Calculated properties

cesium hexafluoroiodate(V) [R$\bar{3}$] by PET-MAD-S 1.6 (machine-learned potential) => incompressibility 14 GPa
MgCd$_{2}$SSe$_{2}$ [Imm2] by r²SCAN => incompressibility 54 GPa
AlW8 [I4/mmm] by EAM (force field) => incompressibility 252 GPa
Ga$_{3}$BAs$_{4}$ [Cm] by GFN1-xTB (tight binding) => incompressibility 71 GPa
Nb$_{3}$Ru$_{4}$Al [R$\bar{3}$m] by r²SCAN => incompressibility 247 GPa
In$_{5}$Ga$_{3}$Bi$_{8}$ [C2/m] by MACE-MPA-0 (machine-learned potential) => incompressibility 45 GPa
Cd$_{6}$S$_{4}$SeTe [P3m1] by PET-OMat-S (machine-learned potential) => incompressibility 47 GPa
FeRh$_{2}$In$_{3}$ [P4/mmm] by GGA-PBEsol (remark: not the ground state) => incompressibility 139 GPa
Zr$_{6}$O$_{2}$N [P$\bar{3}$1m], on the lattice of Zr6C2N by r²SCAN => incompressibility 136 GPa
Ba$_{4}$HgPb$_{2}$ [R$\bar{3}$m] by r²SCAN => incompressibility 23 GPa
CrFe$_{3}$ [R$\bar{3}$m] by MEAM (force field) => incompressibility 183 GPa
Zr$_{4}$TaC$_{5}$ [I4/m] by PET-OMAD-S (machine-learned potential) => incompressibility 230 GPa
SbNO [I2$_{1}$2$_{1}$2$_{1}$] by LDA => incompressibility 22 GPa
MnPd$_{5}$Sb [P4/mmm] by MACE-MPA-0 (machine-learned potential) => incompressibility 129 GPa
Nb$_{3}$Mo$_{2}$Al [P4/mmm] by r²SCAN => incompressibility 192 GPa
Ni$_{2}$Cu$_{7}$ [P$\bar{3}$1m] by SevenNet-l3i5 (machine-learned potential) => incompressibility 166 GPa
Y2Fe2In [Cmmm] by GGA-PBEsol => incompressibility 88 GPa
Li$_{2}$HgSnS$_{2}$Se$_{2}$ [Fmm2] by PET-MAD-S 1.6 (machine-learned potential) => incompressibility 37 GPa
Hg2ZnSb2 [P3m1] by GGA-PBEsol => incompressibility 54 GPa
Hf$_{4}$ZrN$_{4}$ [I4/m] by GGA-PBEsol => incompressibility 240 GPa
Pd$_{3}$Ni$_{3}$Ag$_{2}$AuSn$_{6}$ [R3] by PET-OMat-S (machine-learned potential) => incompressibility 105 GPa
CuGe$_{2}$P$_{3}$ [Imm2] by PET-OMAD-S (machine-learned potential) => incompressibility 87 GPa [measured: CuGe2P3 (alloy, F-43m): bulk modulus = 86.7 GPa]
Sn2Cd3Se3Te2 [R-3m] by PET-MAD-S 1.6 (machine-learned potential) => incompressibility 53 GPa
TaTe$_{3}$Se [Ama2] by r²SCAN => incompressibility 40 GPa